Simulation summary

monoclinic ditellurium pentoxide (Te2O5) in P2_1; DFT (PBE); calculated bandgap energy: 1.70 eV
monoclinic silver isocyanate (AgOCN) in P2_1/m; r2SCAN meta-GGA; volumetric mass density: 4.19 g cm⁻³; decomposition energy ΔE_d (compound minus competing phases): 231 meV atom⁻¹; cohesive energy per atom: 4.81 eV atom⁻¹; vs expt.: density 4 g/cm³ (293 K)
cubic lead monoxide (PbO) in P2_13; r2SCAN+rVV10; net magnetic moment μ: 0.00 μB per atom
Ba2LaF7 in P63/mmc; r2SCAN meta-GGA; calculated bandgap energy: 6.27 eV
rhombohedral Ti3BC in R-3m; r2SCAN meta-GGA; net magnetic moment μ: 0.00 μB per atom
tetragonal Ba2CeTa2N6 in I4/mmm; r2SCAN+rVV10; volumetric mass density: 8.25 g cm⁻³; decomposition energy ΔE_d (compound minus competing phases): -71 meV atom⁻¹; cohesive energy per atom: 6.48 eV atom⁻¹
9R hexagonal perovskite CsCoF3; r2SCAN+U; net magnetic moment μ: 0.00 μB per atom
tetragonal Cu2Cd3Se4 in P-42m; r2SCAN+rVV10; ΔH_f: -0.43 eV atom⁻¹
tetragonal MnPb8O in P4/nmm; r2SCAN meta-GGA; ΔH_f: -0.28 eV atom⁻¹
tetragonal LiTl2FeCl6 in P4/mbm; r2SCAN+U+rVV10; volumetric mass density: 4.84 g cm⁻³; decomposition energy ΔE_d (compound minus competing phases): 26 meV atom⁻¹
NaFe2O4 in P-1; r2SCAN meta-GGA; largest site-resolved magnetic moment: 3.85 μB; μ_0M_s: 0.14 T; magnetic energy difference ΔE = E_other − E_FM (lowest-energy other order): -116 meV per magnetic atom
LiClO4·3H2O in P63mc; r2SCAN+D4; volume per atom: 8.8 Å³/atom; vs expt.: volume 9.38 Å³/atom (diffraction)
orthorhombic K3TlP2 in Ibam; r2SCAN+rVV10; net magnetic moment μ: 0.00 μB per atom
ZnCrF5 in C2/c; r2SCAN meta-GGA; largest site-resolved magnetic moment: 2.38 μB; μ_0M_s: 0.00 T; magnetic energy difference ΔE = E_other − E_FM (lowest-energy other order): -1 meV per magnetic atom
BaBeO2 in I-42d; HSE06 hybrid DFT; volume per atom: 12.5 Å³/atom
Cu2AuVS4 in P-42m; r2SCAN meta-GGA; volumetric mass density: 4.96 g cm⁻³; decomposition energy ΔE_d (compound minus competing phases): 45 meV atom⁻¹; cohesive energy per atom: 4.05 eV atom⁻¹